Computed values

Calculations on tetragonal strontium titanium oxide (+3.6% [110]/[001] shear strain) with PET-MAD-S 1.6 (machine-learned potential) (remark: without LO-TO splitting) yield a highest phonon wavenumber at q = 0 (without LO–TO splitting) of 811 1/cm. As measured, unstrained SrTiO3 (cubic perovskite, Pm-3m) has a highest zone-centre phonon of 546 cm⁻¹ (earlier experimental reports).